| compound | space group | system | method | remark | result | experiment |
|---|---|---|---|---|---|---|
| Pb4C3Ge | Amm2 | -2% biaxial strain in the (010) plane | DFT (PBEsol) | - | cell volume per atom 21 Å³/atom | - |
| MoFeIr2B2 | Pmn21 | +1% biaxial strain in the (010) plane | DFT (PBEsol) | - | a-axis length 3.369 Å; length of lattice vector b 6.008 Å; cell length c 6.725 Å; crystallographic density Dx 13.61 g cm⁻³; average nearest-neighbour interatomic distance 2.249 Å; shortest bond length from Ir to its first coordination sphere 2.141 Å | - |
| InAs (indium arsenide) | - | -1% (001) biaxial strain | PBEsol0 | - | calculated VBM–CBM gap 0.3 eV | unstrained InAs (cubic, F-43m): band gap 0.36 eV (300 K) |
| HfWNbN3 | Imm2 | - | DFT (PBE) | - | density of states within about 0.2 eV of the Fermi energy 0.390 states/eV per atom | - |
| ordered Na0.5Li0.5CuTe | P-3m1 | - | DFT (PBE) | - | crystallographic density Dx 5.307 g cm⁻³; average nearest-neighbour interatomic distance 2.772 Å; a-axis length 4.376 Å; cell length c 7.777 Å; mean distance d_avg of the 3 nearest atoms from the Cu site 2.664 Å | - |
| CuFeOSe | P3m1 | - | DFT (r2SCAN) | not the ground state | density of states within about 0.2 eV of the Fermi energy 0.460 states/eV per atom; ⟨vF⟩ 2.513 10⁵ m/s; spin polarization near the Fermi level -47.12 %; maximum local spin moment 3.448 μ_B | - |
| ordered Al0.5Ga0.5As | P3m1 | constrained to the AlGaP2 lattice | RPBE | doubtful | one-third of the trace of the high-frequency dielectric tensor 10.22; direction-averaged n(0) 3.197 | - |
| YAg3 | Fm-3m | constrained to the YCd3 lattice | DFT (PBEsol) | - | density of states within about 0.2 eV of the Fermi energy 0.602 states/eV per atom; ⟨vF⟩ 6.147 10⁵ m/s | - |
| Sb2Cr4O11 | C2/m | - | PBE+U | - | E_form -1.8 eV/atom | - |
| Sr3Fe2O5Br2 | I4/mmm | +1% biaxial strain in the (001) plane | PBE+D3(BJ) | not the ground state | (001) out-of-plane strain -1.410 % | - |
| Co3NiSi8 | C2/m | - | DFT (r2SCAN) | - | cell volume per atom 13 Å³/atom | - |
| h-BN | P63/mmc | +3% biaxial strain in the (0001) plane | WC | - | calculated smallest direct gap 3.233 eV | BN (hexagonal layered, P63/mmc): smallest direct gap 6.36 eV (film, 300 K, photocurrent excitation spectroscopy) |